Q: What does DFT (r2SCAN) give for Li$_{2}$PbGeO$_{4}$ (I-42m)?
A: The bulk modulus is 91 GPa.

Q: What does DFT (r2SCAN) give for L21 Pd$_{2}$MnGe?
A: The bulk modulus is 149 GPa.

Task: estimate the DFT (r2SCAN) result for Ac$_{5}$Pd$_{2}$O$_{12}$ (C2/m).
Answer: bulk modulus 123 GPa

Task: estimate the r2SCAN+rVV10 result for K$_{2}$Ga$_{3}$ (I4/mmm).
Answer: bulk modulus 28 GPa

Task: estimate the DFT (r2SCAN) result for SrCdGa$_{4}$O$_{8}$ (Imm2).
Answer: bulk modulus 102 GPa

Task: estimate the r2SCAN+rVV10 result for Bi2O2S (Pnnm).
Answer: bulk modulus 67 GPa

Q: What does DFT (r2SCAN) give for Sc4S3 (R-3m)?
A: The bulk modulus is 92 GPa.

Task: estimate the DFT (r2SCAN) result for LaCrO3 (No. 62).
Answer: bulk modulus 186 GPa
As measured, LaCrO3 (Pnma) has a bulk modulus of 188 GPa (high-pressure neutron powder diffraction at room temperature).